AgCoF6Tl2 (space group C2/m, no. 12) was studied in PBE+U, where its magnetization M equals 0.20 μ_B/atom. Within DFT-PBE, rhombohedral Cr2Se3 (under biaxial strain of +1.2% in the (0001) plane) is found to have a unit-cell parameter a of 6.421 Å, a cell parameter along the c axis of 17.44 Å, a crystal density of 5.456 g cm⁻³, an average nearest-neighbor distance ⟨d_NN⟩ of 2.536 Å, a min. Cr–1NN distance of 2.531 Å and a distance from chromium to the furthest atom in its first coordination sphere of 2.576 Å. When unstrained Cr2Se3 (M (monoclinic, I2/m), C2/m) is measured, the density is 5.84 g/cm³ (X-ray density). When unstrained Cr2Se3 (R-3) is measured, a = 6.25, c = 17.28 Å (diffraction). Ge3Si3VW2 (space group Cm, no. 8) ((001) in-plane biaxial strain of -4.5%, no out-of-plane cell relaxation) was studied in PET-MAD-S 1.6 (machine-learned potential), where its ΔE vs. the undeformed cell equals 92.88 meV atom⁻¹ and its half-trace of the in-plane stress tensor (compression negative) equals -26.91 GPa. Within DFT-PBE, N2SnZn (space group P3m1, no. 156) (remark: doubtful: it includes the strain energy of another functional's geometry) is found to have a ΔE_f of 0.17 eV atom⁻¹. B3CCr3V (space group Amm2, no. 38) (under biaxial strain of +1.6% in the (001) plane) was studied in DFT-PBEsol, where its density of electronic states g(E) within roughly 0.2 eV on either side of the Fermi level equals 0.682 states/eV per atom, its ΔE vs. the undeformed cell equals 7.729 meV atom⁻¹ and its half-trace of the in-plane stress tensor (compression negative) equals 9.860 GPa. Within DFT-PBEsol, ThO2 (space group Pnma) is found to have a lowest optical phonon frequency at Γ (imaginary shown as negative) of 60.12 cm^-1, an average electronic part of the relative permittivity of 5.499 and a static refractive index n(0) averaged over directions of 2.345. In the lab, ThO2 (Fm-3m) shows an electronic permittivity of 4.7 (295 K, infrared ellipsometry) and a refractive index of 2.1113 (at 589 nm). Within PET-OMat-S (machine-learned potential), Al2CuTi3 (space group P2/m, no. 10) ([001], [010] shear strain component = +4.5%) is found to have a ΔE vs. the undeformed cell of 5.365 meV atom⁻¹ and a σ_shear of 2.458 GPa. Within WC, Y3MnB7 (space group Cmcm) is found to have a density of electronic states g(E) within roughly 0.4 eV on either side of the Fermi level of 0.309 states/eV per atom, a spin polarization around the Fermi energy of -18.17 % and a largest single-site spin moment (m_max) of 0.377 μB. ordered InSb0.5As0.5 (space group P-4m2, no. 115) was studied in SevenNet-l3i5 (machine-learned potential), where its volume per atom equals 33.0 Å³ per atom. C3Ge3Si2 (space group P3m1, no. 156) was studied in DFT-PBE (remark: doubtful: it includes the strain energy of another functional's geometry), where its ΔE_f equals 0.28 eV atom⁻¹. Within revPBE, BiSi2Sr (space group P4/mmm, no. 123) (external pressure of 0.5 GPa) is found to have a density of electronic states g(E) within roughly 0.2 eV on either side of the Fermi level of 0.607 states/eV per atom. Hf2NbO8Ti (space group Pmmm, no. 47) (under biaxial strain of -2.4% in the (100) plane) was studied in DFT-PBEsol, where its magnetization M equals 0.04 μ_B/atom. Within DFT-PBEsol, ordered CuTe0.5Se0.5 (space group P-6m2, no. 187) is found to have a crystal density of 6.324 g cm⁻³, an average nearest-neighbor distance ⟨d_NN⟩ of 2.437 Å, a unit-cell parameter a of 4.120 Å, a cell parameter along the c axis of 17.88 Å and a mean radius of the first coordination shell around the tellurium site of 2.496 Å. Within LAK, Mo2W (space group Fmmm, no. 69) (remark: doubtful: it includes the strain energy of another functional's geometry) is found to have a ΔE_f of 0.05 eV atom⁻¹. Mn2FeNi9 (space group P4/mmm) was studied in DFT (LDA), where its calculated energy gap equals 0.00 eV. Li3NbO4 (space group Pnma, no. 62) was studied in DFT-r2SCAN, where its volume per atom equals 11.5 Å³ per atom. As measured, Li3NbO4 (C2/m) has a volume of 9.48 Å³/atom (300 K, diffraction).